Calculated properties

- HgZn2SeTe2 (Imm2), -0.5% uniaxial strain along [010]: PET-MAD-S 1.6+D3(BJ) (machine-learned potential) ΔE vs. the undeformed cell 0.135 meV per atom, applied uniaxial stress (σ > 0 for tension) -0.302 GPa
- Ag2NiO2 (R-3m): HSE06 (remark: doubtful: it relaxed to a cell whose proportions differ from the given one's by over 8%) atomic volume 12.0 Å³ per atom; vs experimental value: volume 11.82 Å³/atom (diffraction)